First-principles data

Formula, Symmetry, Case, Theory, Remark, Result, expt.
NbSeTe, "P3m1, No. 156", (0001) in-plane biaxial strain of -1.2%, PBE+D3(BJ), -, density of states within about 0.4 eV of the Fermi energy 0.762 states/eV per atom; strain-induced change in total energy 3.581 meV atom⁻¹; average in-plane stress (σxx + σyy)/2 (tensile > 0) -1.988 GPa, -
WReS4, -, "sheet, +1% biaxial strain in its plane", GGA-PBEsol, -, WF 4.36 eV, -
HfZrTi2O8, Pmm2, +1.2% uniaxial strain along [001], HSE06+D3(BJ)-ATM, -, calculated Eg^dir 3.772 eV, -
Cd₂HgS₃, "I4̄m2, No. 119", "(001) in-plane biaxial strain of +2%, no out-of-plane cell relaxation", r²SCAN, without LO-TO splitting, highest Γ-point phonon frequency 265 1/cm, -
BaFe2TiO6, R3, +1% uniaxial strain along [0001], GGA-PBEsol, -, net magnetic moment μ 0.00 μB per atom, -
Ag₂Br₃, "R3̄c, No. 167", -, r²SCAN, -, density of states within about 0.2 eV of the Fermi energy 1.103 states/eV per atom, -
orthorhombic CsPbBr₃, -, (001) in-plane biaxial strain of -1.2%, GGA-PBEsol, -, V/N 36.1 Å³/atom, "unstrained CsPbBr3 (Pnma): volume = 39.66 Å³/atom (293 K, diffraction)"
ordered TaZr₀.₅Ti₀.₅O₄, "Pmm2, No. 25", -, RPBE+U, -, net magnetic moment μ 0.08 μB per atom, -
AgInSn, P3m1, -, SevenNet-l3i5 (machine-learned potential), doubtful: it relaxed to a cell whose proportions differ from the given one's by over 8%, V/N 24.4 Å³/atom, -
ordered Mg₀.₂₅Zn₀.₇₅O, "P3m1, No. 156", -, HSE06, -, calculated band gap 2.88 eV, "Mg0.25Zn0.75O (alloy, P63mc): band gap = 3.83 eV (film, optical absorption)"
ordered Sn₀.₅Si₀.₅O₂, "C222₁, No. 20", (001) in-plane biaxial strain of +1%, GGA-PBEsol, -, effective mass of electrons 0.54 mₑ, -
ordered GaP₀.₅As₀.₅, "Cm, No. 8", "+1.6% strain along the [001] axis, no transverse cell relaxation", GLLB-SC, -, reciprocal of the direction-averaged inverse hole effective mass 0.207 mₑ, -